DFT results

Formula; Symmetry; Method; Computed band gap [eV]; measured
Zn2Pt2SnO8; C2/m; HSE06; 2.8; -
K4Hf2O2F10; C2/m; r2SCAN+rVV10; 4.4; -
Rh2MnPb; Fm-3m; r2SCAN; 0.0; -
Nb2TaN4; P4/mmm; PBEsol; 0.0; -
Sn2TiO6; P42/mnm; HSE06; 3.6; -
CaGeN2; Pca21; HSE06; 3.9; -
LiCu2Sb; I4/mmm; r2SCAN; 0.0; -
BaGeAs2O6; R-3; HSE06; 4.1; -
CrFeO3; R32; r2SCAN+U; 2.0; CrFeO3 (alloy, R-3c): band gap 1.67 eV (diffuse reflectance at room temperature)
WNb2ThO10; Cmm2; r2SCAN+rVV10; 1.9; -
VAgO3; Fmmm; DD-r2SCANH with spin-orbit coupling; 2.9; -
GdLu3O6; Ibca; HSE06; 5.2; -
orthorhombic GeSe; -; HSEsol; 1.2; band gap 1.16 eV (orthorhombic)
Ti2AlLiO6; R3; HSE06; 5.1; -
In2Cd3HgAs2S4; P1; HSEsol; 1.2; -
In2CaSe4; Cccm; an optimally tuned hybrid with spin-orbit coupling; 2.9; -
TiCaO3; Pca21; DD-r2SCANH; 4.7; TiCaO3 (orthorhombic, Pnma): band gap 3.6 eV
LiBiSe2; P-3m1; HSE06; 1.6; -
V2InCs3O8; P-3m1; HSE06; 5.1; -
NaTlAl2(CN2)4; P21212; HSE06; 4.2; -
CrAlP2O2N4; P21/m; HSE06; 3.9; -
IrGaSe3; P-3m1; r2SCAN+rVV10; 0.0; -
Pb6UO12; R3; HSE06; 1.8; -
LiCo2B2; I4/mmm; r2SCAN; 0.0; -